Simulation summary

At the LDA level, antifluorite dipotassium oxide (+0.8% uniaxial strain along [111]) shows an energy relative to the unstrained cell of 0.106 meV/atom and a uniaxial stress, positive in tension of 0.219 GPa.
According to r²SCAN, BaSrHf2O6 (P4/mmm) (+3% biaxial strain in the (001) plane) has a strain normal to the (001) plane of -1.299 %.
At the PET-OMat-S (machine-learned potential) level, NbTaW2Mo4 (R-3m) (remark: without LO-TO splitting) shows a highest zone-center phonon of 246 cm⁻¹.
According to GGA-PBEsol, PdFe2 (P-3m1) has a density of states within about 0.2 eV of the Fermi level of 1.085 states/eV per atom, a mean Fermi velocity of 2.697 10⁵ m/s, a spin polarisation near the Fermi level of -72.70 % and a largest spin moment on one atom of 2.723 μB.
At the GGA-PBE level, Fe4Co2PtNi (C2/m) (-2% biaxial strain in the (001) plane) shows a longest distance from Co to its first shell of neighbours of 2.628 Å and a strain normal to the (001) plane of 1.371 %.
At the r²SCAN level, ordered Hg0.25Zn0.75S0.75Te0.25 (Cm) (-1.5% uniaxial strain along [001]) shows an energy relative to the unstrained cell of 0.943 meV/atom and a uniaxial stress, positive in tension of -0.867 GPa.
According to SCAN, Ta6PbSn (Pm-3) has a density of states within about 0.2 eV of the Fermi level of 1.080 states/eV per atom.
According to GGA-PBEsol, a sheet of CdPSe3 (+1% biaxial strain in its plane) has a calculated smallest direct gap of 1.598 eV.
As measured, V4GaSe8 (F-43m) has a volume of 20.02 Å³/atom (diffraction). At the r²SCAN level, lacunar spinel V4GaSe8 (F-43m) shows a volume of 20.4 Å³ per atom.
At the GGA-PBEsol level, FePt2Ni (P2/m) shows a volume of 13.3 Å³ per atom.
At the WC level, TaVC2 (P4/mmm) shows a formation energy of -0.53 eV per atom.
According to PBE+D3(BJ), GaAlN2 (F-43m) (remark: doubtful: it includes the strain energy of another functional's geometry) has a formation energy of -0.94 eV per atom.
According to GGA-PBEsol, YScN2 (P4/mmm) has a bulk modulus of 187 GPa.
According to GGA-PBE, Hf3CoRu2B3 (Amm2) (remark: doubtful: the average over energy may be far from the value at the Fermi level itself, and can even change the other way) has a density of states within about 0.2 eV of the Fermi level of 0.256 states/eV per atom.
At the PBE+D3 level, AlB5As6 (Amm2) (remark: doubtful: so small a gap may close between the k-points) shows a calculated band gap of 0.09 eV.
At the GGA-PBEsol level, SrPbHfTiO6 (I-4) (+2% biaxial strain in the (100) plane, other dimensions held) shows a mean distance to the nearest neighbour of 2.081 Å, a shortest distance from O to its first shell of neighbours of 1.905 Å and a longest distance from O to its first shell of neighbours of 2.198 Å.
At the GGA-PBEsol level, ordered In0.6Ga0.4Sb (R3m) shows a formation energy of -0.07 eV per atom.
At the GGA-PBE level, TaLiS2 (P63/mmc) shows a calculated smallest direct gap of 0.754 eV.
According to PET-OMAD-S (machine-learned potential), ScGaN2 (P4/mmm) (on the lattice of ScAlN2) has a bulk modulus of 231 GPa.
At the SevenNet-0 (machine-learned potential) level, B2 AlRu (Pm-3m) (remark: without LO-TO splitting) shows a highest zone-center phonon of 196 cm⁻¹.
According to MACE-MPA-0 (machine-learned potential), gold(III) selenide (Au2Se3) (Fdd2) has a bulk modulus of 32 GPa.
At the GGA-PBEsol level, Cd3SSeTe (Imm2) shows a calculated band gap of 0.44 eV.
According to r²SCAN+D3(BJ), LaBiAl2O6 (P42/mcm) (-2% biaxial strain in the (001) plane) has an electron effective mass of 0.44 electron masses.
At the PBE+D3(BJ) level, SiSSe (P3m1) shows a bulk modulus of 45 GPa.